Calculations on Cu2CaO4 (#57) with r2SCAN+U yield an average volume per atom of 11.4 Å3/atom.

Calculations on Al3MnSb3Se (#160) with HSE06 yield an average volume per atom of 28.6 Å3/atom.

Calculations on trilithium tantalate (Li3TaO4) (#13) with r2SCAN yield an average volume per atom of 9.3 Å3/atom. In experiments on Li3TaO4 (C2/c), the volume is 9.43 Å³/atom (293 K, diffraction).

With r2SCAN+rVV10, we obtain for VCs3Te4 (#36) an average volume per atom of 45.6 Å3/atom.

With HSE06, we obtain for AlGeO3 (C2/m) an average volume per atom of 10.6 Å3/atom.

With r2SCAN, we obtain for HoTaO3 (Ima2) an average volume per atom of 12.4 Å3/atom.

Calculations on ZnBe4Se5 (I-4m2) with r2SCAN yield an average volume per atom of 18.2 Å3/atom.

Calculations on CuCs2P (#63) with r2SCAN yield an average volume per atom of 33.0 Å3/atom.

Calculations on Tc6MoC (#148) with r2SCAN yield an average volume per atom of 13.4 Å3/atom.

Calculations on W2NbCsSe6 (#189) with r2SCAN+rVV10 yield an average volume per atom of 27.2 Å3/atom.

Calculations on V4SrK2O12 (#125) with r2SCAN yield an average volume per atom of 16.7 Å3/atom. Measurements on V4SrK2O12 (P4/nbm) find a volume of 16.75 Å³/atom (diffraction).

With r2SCAN+rVV10, we obtain for Sn3PbSe4 (#11) an average volume per atom of 27.6 Å3/atom.